[r2SCAN+rVV10] monoclinic InSb3Te6 [P21/m, monoclinic]: shear modulus μ = 8 GPa, Young's modulus = 20 GPa
[DFT (r2SCAN)] rhombohedral Sr3Bi2Se6 [R-3m, rhombohedral]: compression modulus = 29 GPa
[DFT (r2SCAN)] rhombohedral Na8ZrO6 [R-3, rhombohedral]: mass density = 3.22 g/cm^3, energy relative to competing phases = 51 meV per atom, cohesive energy per atom = 3.98 eV atom⁻¹
[DFT (r2SCAN)] trigonal K2BaMg(PO4)2(01-11) slab [P-3m1, trigonal]: E_vac − E_VBM = 4.18 eV
[r2SCAN+U] HoCrO4 [I41/amd]: mass density = 6.00 g/cm^3, energy relative to competing phases = -6 meV per atom
[DFT (r2SCAN)] AlCrO3 [P21/m]: ΔEf = -2.78 eV atom⁻¹
[DFT (r2SCAN)] NaAl(CO3)F2 [Imma]: ΔEf = -2.55 eV atom⁻¹
[DFT (r2SCAN)] orthorhombic YRh4Ge2 [Pnma, orthorhombic]: net magnetic moment μ = 0.00 μB per atom
[DFT (r2SCAN)] Tl3(CO3)F [P63/m]: volume per atom = 18.4 Å^3/atom; vs observed: Tl3(CO3)F (P21/m): volume 18.27 Å³/atom (diffraction)
[the study of adsorption in the RPA (on RPBE's orbitals and structures)] beta1-NiZn [P4/mmm], (101) surface: energy of on-top CO relative to the most favourable alternative site in the random-phase approximation = -0.05 eV, RPA site energy difference for adsorbed H (atop minus most favorable other site) = 0.32 eV
[hybrid DFT (HSE06)] monoclinic Ba2SrWO6 [C2/m, monoclinic]: ΔEf = -2.78 eV atom⁻¹
[DFT (r2SCAN)] Zn17W18TcN36 [Cm] (remark: the magnetic order is undecided): largest atom-resolved magnetic moment = 0.61 μ_B, μ_0M_s = 0.02 T, energy of the lowest non-ferromagnetic order relative to the ferromagnetic state = 0.0 meV per magnetic atom